Ag2CuSn in P3m1
functional: SCAN
DOS within ~0.2 eV of EF: 0.350 states/eV per atom
Fermi-surface average of vF: 9.413 10⁵ m/s

galena (PbS) in Fm-3m
functional: DFT (PBE)
ρ: 7.331 g/cm3
average nearest-neighbor distance ⟨dNN⟩: 3.004 angstrom
cell parameter a: 6.007 angstrom
average S-site bond length (6 nearest neighbors): 3.004 angstrom
measured: density = 7.6 g/cm³ (rock salt, 300 K), a = 5.92 Å (galena)

In4AlP2As3 in R3m
functional: DFT (PBE)
E_form: -0.27 eV per atom

Ga4Se3S in P3m1, -3.6% biaxial strain in (0001), no Poisson relaxation
functional: GLLB-SC
computed minimum direct band gap: 2.579 eV

Ba3HfZr2O9 in P4/mmm
functional: DFT (PBE)
ρ: 6.770 g/cm3
average nearest-neighbor distance ⟨dNN⟩: 2.278 angstrom
cell parameter a: 4.216 angstrom
length of lattice vector c: 12.65 angstrom
average Zr-site bond length (5 nearest neighbors): 2.110 angstrom

WMoTa2S8 in P3m1, -0.5% biaxial strain in the (0001) plane
functional: DFT (r2SCAN)
remark: doubtful
DOS within ~0.4 eV of EF: 0.304 states/eV per atom

K4P3Br3 in Cm, at a pressure of 1.5 GPa
functional: DFT (PBE)
cell parameter a: 10.62 angstrom
b lattice parameter: 7.674 angstrom
length of lattice vector c: 9.049 angstrom
ρ: 2.296 g/cm3
average nearest-neighbor distance ⟨dNN⟩: 2.781 angstrom
minimum first-shell distance around K: 3.076 angstrom

HfZr2TaO8 in C222
functional: MACE-MPA-0 (machine-learned potential)
Hill shear modulus: 28.04 GPa
Young's modulus (Voigt–Reuss–Hill average): 79.22 GPa
ν (Hill average): 0.412
aggregate compressional wave velocity VP: 5.351 km s⁻¹
S-wave velocity of the polycrystalline material: 2.066 km s⁻¹
elastic Debye temperature θD: 288.6 K

Cu2O in Pn-3m, +2.4% (110) biaxial strain
functional: MACE-MPA-0 (machine-learned potential)
elastic strain energy: 1.956 meV/atom
⟨σ∥⟩ (tension positive): 0.942 GPa

MnSe2O6 in P2_1/c, +3% axial strain in the [001] direction
functional: PET-OMat-S (machine-learned potential)
volume: 14.8 A^3/atom

L12 MnPt3 in Pm-3m, at 12 GPa
functional: DFT (LDA)
DOS within ~0.2 eV of EF: 0.896 states/eV per atom
Fermi-surface average of vF: 3.837 10⁵ m/s
spin polarisation of the electronic states near the Fermi level: 42.39 %
highest spin moment of any atom: 3.356 μ_B
measured: MnPt3 (Cu3Au type, Pm-3m) at ambient pressure: ordered moment = 3.6 μB (for Mn, 77 K, neutron diffraction and magnetization)

Ti5W3 in Im-3m
functional: PET-OMat-S (machine-learned potential)
K0: 156 GPa

GaB5As6 in Pmm2, -1% axial strain in the [001] direction
functional: MACE-MPA-0 (machine-learned potential)
elastic strain energy: 0.562 meV/atom
σ (uniaxial, tension positive): -1.183 GPa

NiPt in R-3m
functional: DFT (LDA)
DOS within ~0.2 eV of EF: 1.605 states/eV per atom
Fermi-surface average of vF: 3.209 10⁵ m/s
spin polarisation of the electronic states near the Fermi level: -52.59 %
highest spin moment of any atom: 0.676 μ_B
measured: Ni0.5Pt0.5 (alloy, Fm-3m): ordered moment = 0.28 μB (for Ni, magnetic diffuse neutron scattering)

InGaP2 in Pmn2_1, -2.25% (001) biaxial strain
functional: GW (G₀W₀@PBE)
computed energy gap: 1.52 eV
measured: unstrained Ga0.5In0.5P (alloy, F-43m): band gap = 1.92 eV (298 K, totally disordered alloy, near 1:1 Ga:In)

PbGe2C in R3m, -1.6% (11-20) biaxial strain
functional: DFT (PBEsol)
DOS within ~0.2 eV of EF: 0.092 states/eV per atom
elastic strain energy: 5.502 meV/atom
⟨σ∥⟩ (tension positive): -2.673 GPa